Computed values

| formula | symmetry | system | functional | remark | result | expt. |
|---|---|---|---|---|---|---|
| Ba2MgSeO6 | Fm-3m | - | HSE06 | - | average volume per atom 12.5 A^3/atom | - |
| SiC | Imm2 | at p = 8 GPa | PET-MAD-S 1.6 (machine-learned potential) | - | lowest optical-branch frequency at the BZ center (negative for an imaginary mode) 335.4 1/cm | - |
| PdGe | P2$_{1}$3 | - | r2SCAN+SOC | - | average volume per atom 15.7 A^3/atom | PdGe (Pnma): volume 15.75 Å³/atom (diffraction) |
| ZrSn2Te6 | R-3 | - | rVV10 | doubtful: it relaxed to a cell whose proportions differ from the given one's by over 8% | average volume per atom 33.1 A^3/atom | - |